First-principles data

Sb4SeTe5 (R3m) by HSE06+D3(BJ) => computed largest E_g near the Fermi energy 0.463 eV, computed energy gap between occupied and unoccupied states 0.463 eV
B1 gallium nitride, aluminum replacing gallium (Al_{Ga}), 3.7% Al-doped by PBEsol+D3(BJ) => computed largest E_g near the Fermi energy 0.707 eV, computed energy gap between occupied and unoccupied states 0.707 eV [measured: undoped GaN (2H, P63mc): band gap = 3.39 eV (300 K)]
tetragonal AlGa3N4 (I-42m, tetragonal) by DD-RSH-CAM => computed largest E_g near the Fermi energy 4.122 eV, computed energy gap between occupied and unoccupied states 4.122 eV [measured: Al0.25Ga0.75N (alloy): optical gap = 4.2 eV (film, nanostructure, 10 K, approximate absorption edge, waveguide layer in GaN quantum dot heterostructure, photoluminescence excitation)]
ScInAlN3 (P3m1), neutral Sc-on-Al antisite (site 2 of 2), 36-atom cell by DFT-LDA => computed largest E_g near the Fermi energy 1.099 eV, computed energy gap between occupied and unoccupied states 1.099 eV
Mg3ZnO4 (P-43m), Ga substituting for Zn, 1 in 4 by r2SCAN meta-GGA => computed largest E_g near the Fermi energy 3.115 eV, computed energy gap between occupied and unoccupied states 0.000 eV
Ga5AlN6 (Pmm2), neutral Al vacancy, 48-atom cell by OFR2 => computed largest E_g near the Fermi energy 0.934 eV, computed energy gap between occupied and unoccupied states 0.561 eV
orthorhombic BiGaIr2Nb2 (Fdd2, orthorhombic), osmium replacing iridium (Os_{Ir}), 1 in every 8 substituted by DFT-LDA => computed largest E_g near the Fermi energy 0.251 eV, computed energy gap between occupied and unoccupied states 0.000 eV
In2AlAsSb2 (I-4m2), neutral Al interstitial, 30-atom cell by r2SCAN meta-GGA => computed largest E_g near the Fermi energy 0.315 eV, computed energy gap between occupied and unoccupied states 0.000 eV
monoclinic HgNaCsS2 (C2/m, monoclinic), neutral interstitial hydrogen atom (H_{i}), calculated in a cell of 30 atoms by HSE06 hybrid DFT => computed largest E_g near the Fermi energy 1.239 eV, computed energy gap between occupied and unoccupied states 1.069 eV, net spin magnetization integrated over the cell 1 μB, maximum site-projected spin moment 0.266 μB
rhombohedral FeBi2TiO6 (R3, rhombohedral), neutral bismuth vacancy (V_{Bi}) (site 1 of 2), calculated in a cell of 30 atoms by HSE06 hybrid DFT (remark: doubtful) => computed largest E_g near the Fermi energy 3.045 eV, computed energy gap between occupied and unoccupied states 3.045 eV
tetragonal GaNaGeS4 (I-4, tetragonal) by WC => computed largest E_g near the Fermi energy 2.771 eV, computed energy gap between occupied and unoccupied states 2.771 eV
stannite copper cadmium tin sulfide by DFT (PBEsol) => computed largest E_g near the Fermi energy 0.381 eV, computed energy gap between occupied and unoccupied states 0.028 eV [measured: band gap = 1.38 eV]